DFT results

GGA-PBEsol predicts that trigonal Rb₄PtPdC₄ in P3̄m1, No. 164 has a volume per atom of 25.8 Å³ per atom.

GGA-PBE predicts that monoclinic CoFe in C2/c, No. 15 has a volume per atom of 11.4 Å³ per atom. In the lab, CoFe (Pm-3m) shows a volume of 11.66 Å³/atom (diffraction).

SevenNet-l3i5 (machine-learned potential) predicts that ilmenite-type MnSnO3 in R-3 has a volume per atom of 12.6 Å³ per atom. As measured, it has a volume of 12.02 Å³/atom (diffraction).

MACE-MPA-0+D3(BJ) (machine-learned potential) gives WMo3S5Se3 in Cm (+1.6% biaxial strain in the (100) plane) a strain energy Es of 8.053 meV atom⁻¹ and an average in-plane stress (tensile positive) of 4.151 GPa.

r2SCAN meta-GGA gives Si2N2O in Imm2 a theoretical minimum direct energy gap of 5.381 eV.

GGA-PBE gives cubic ordered Sn₀.₅Ge₀.₅O₂ in F4̄3m, No. 216 an electron effective mass of 0.27 m0.

GW (G0W0@PBE) gives CsNaF2 in R-3m a theoretical band gap Eg of 8.62 eV.

r2SCAN meta-GGA gives alpha-LiAlO2 in R-3m (-2.4% biaxial strain in the (0001) plane) a mean clamped-ion dielectric constant of 2.894.

r2SCAN meta-GGA gives orthorhombic ordered Hf₀.₅Ti₁.₅N in Pmn2₁, No. 31 (under biaxial strain of +1.2% in the (001) plane) a density of states within about 0.4 eV of the Fermi energy of 0.478 states/eV per atom, a strain energy Es of 3.784 meV atom⁻¹ and an average in-plane stress (tensile positive) of 3.909 GPa.

GGA-PBE gives monoclinic InCu₇O₄ in P2/m, No. 10 (uniaxial strain ε = -1.5% along [001]) (remark: doubtful: the gap is so narrow that the bands may be inverted) an electron effective mass of 0.21 m0.

GGA-PBEsol gives Ni in Fm-3m an elastic stiffness coefficient c12 of 183.7 GPa, an elastic stiffness coefficient c44 of 152.3 GPa, a highest spin magnetic moment among all atomic sites of 0.708 μB, a free-carrier plasma energy averaged over all directions of 7.409 eV, a direction-averaged ρλ of 3.874 10⁻¹⁶ Ω m² and a Poisson's ratio (Voigt–Reuss–Hill average) of 0.292. As measured, it has a C12 of 147.3 GPa (single crystal, 293 K, adiabatic), a C44 of 118.5 GPa (single crystal, 298 K, demagnetised), an ordered moment of 0.6 μB (fcc, for Ni, 0 K, neutron diffraction), a plasma energy of 4.88 eV (Drude fit by eye to infrared optical constants) and a Poisson's ratio of 0.3 (fcc, 298 K). As measured, Ni (Fm-3m) has a product of resistivity and mean free path of 18.3 10⁻¹⁶ Ω m² (film, 295 K, by Fuchs' model, Fuchs-Sondheimer fit of resistivity against thickness).

GGA-PBEsol gives tetragonal Ta₃WMo₄N₄ in P4mm, No. 99 (under biaxial strain of -1.5% in the (001) plane) an ε⊥ (normal to the (001) plane) of 1.359 %.